Calculated properties

Task: estimate the LDA result for InGa2P3 [P3m1] (on the lattice of InGa2As3).
Answer: elastic constant C33 116.2 GPa, elastic constant C44 37.18 GPa, Poisson's ratio (Hill average) 0.158, longitudinal speed of sound in a polycrystal 5.003 km/s, transverse speed of sound in a polycrystal 3.190 km/s and elastic Debye temperature 361.8 K

Task: estimate the MACE-MPA-0+D3(BJ) (machine-learned potential) result for Ge2ZrSnO6 [R3m].
Answer: lowest optical phonon at the zone centre (negative if imaginary) 71.76 cm⁻¹

Q: What does PBEsol give for CoNiGeSi [Pmc21] (-1% uniaxial strain along [001])?
A: The volume is 12.3 Å³ per atom.

Measurements on unstrained SiO2 (P3221) find a volume of 12.57 Å³/atom (diffraction).
Task: estimate the PBE+D3(BJ) result for alpha-quartz SiO2 [P3121] (-1% biaxial strain in the (0001) plane).
Answer: volume 12.4 Å³ per atom

Q: What does PBE give for GaInN2 [Cm]?
A: The volume is 13.8 Å³ per atom.

Q: What does HSE06@PBE give for CsKTeCl6 [F-43m] (+2% uniaxial strain along [110], other dimensions held)?
A: The computed band gap is 3.47 eV.

Task: estimate the SevenNet-0 (machine-learned potential) result for In2AlGaSe6 [P-6m2].
Answer: bulk modulus 54 GPa

Q: What does r²SCAN+D3(BJ) give for mercury(I) bromide [I4/mmm]?
A: The hole mass (harmonic mean over directions) is 0.721 m_e.

Task: estimate the PBEsol result for a 2D sheet of WReSSe3 (remark: doubtful).
Answer: work function 4.12 eV

Q: What does PBEsol give for Sr2PbSnO6 [C2/m]?
A: The volume is 14.5 Å³ per atom.

Q: What does PBEsol give for RuNiGe2 [P21]?
A: The lattice constant a is 4.697 Å, the lattice constant b is 4.756 Å, the lattice constant c is 4.736 Å, the density is 9.577 g/cm³, the mean distance to the nearest neighbour is 2.422 Å and the β of the conventional cell is 90.10 °.

Q: What does MACE-MPA-0 (machine-learned potential) give for TaNbVN3 [Pm] (remark: without LO-TO splitting)?
A: The top optical phonon is 567 cm⁻¹.

Experimentally, CaCO3 (R-3c) has a density of 2.715 g/cm³ (calcite) and a = 4.99, c = 17 Å (calcite).
Q: What does PBEsol give for calcite calcium carbonate?
A: The density is 2.734 g/cm³, the mean distance to the nearest neighbour is 1.503 Å, the lattice constant a is 4.995 Å, the lattice constant c is 16.88 Å and the mean distance from the Ca site to its 6 nearest neighbours is 2.347 Å.

Task: estimate the r²SCAN result for WMoN2 [P3m1] (P3m1 order with 6% unlike pairs).
Answer: computed band gap 0.00 eV

Q: What does rSCAN give for PbSiC2 [Pmm2] (on the lattice of GeSiC2)?
A: The computed band gap is 0.00 eV.

Task: estimate the PBE result for Ge5Si9 [R3m].
Answer: lowest optical phonon at the zone centre (negative if imaginary) 45.56 cm⁻¹